Computed values

With r2SCAN+D3(BJ), we obtain for trigonal As2Se3 (arsenic(III) selenide) (space group P-3m1, No. 164) (at 1 GPa) (remark: without LO-TO splitting) an ω_max(Γ) of 265 cm⁻¹.
Calculations on wurtzite carborundum (+2.4% biaxial strain in the (11-20) plane) with r2SCAN+D4 (remark: without LO-TO splitting) yield an ω_max(Γ) of 803 cm⁻¹. As measured, unstrained SiC (3-layer polytype, F-43m) has a highest zone-centre phonon of 795 cm⁻¹ (Raman).